Crystal  Space group  Method  Mean atomic volume [Å^3/atom]  measured
InTcTi2  Fm-3m, cubic  r²SCAN  16.6  -
Sc2YRbSe5  P2_1/m, monoclinic  r2SCAN+rVV10  27.2  -
Mg2Zr7Pt  P4/mmm  r²SCAN  22.4  -
BaRb2S2  P-3m1, trigonal  r²SCAN  35.5  -
BaAg2GeSe4  I222, orthorhombic  GGA-PBE  27.9  volume 26.44 Å³/atom (diffraction)
VNa4O4F  P2_1, monoclinic  GGA-PBE  15.6  -
B2 GaRu  Pm-3m, cubic  GGA-PBE  13.9  volume 13.64 Å³/atom (diffraction)
Pd3Se2S4  P-1, triclinic  r²SCAN  22.6  -
BaK2SiO4  Pmn2_1, orthorhombic  r²SCAN  17.0  -
Nb7Rh  Pm-3  GGA-PBE  17.9  -
TiSbI3Cl4  P6_3mc, hexagonal  r2SCAN+D4  38.7  -
SnBi2Te4  R-3m, rhombohedral  HSE  34.4  -
Co2Ag15O3  P-3m1  r²SCAN  15.2  -
NiSe6Br2  P-1, triclinic  r2SCAN+rVV10  26.0  -
β-AgVO3  C2/m  r²SCAN  13.4  AgVO3 (C2/c): volume 14.08 Å³/atom (diffraction)
CdCs3I5  I4/mcm, tetragonal  r2SCAN+rVV10  46.9  -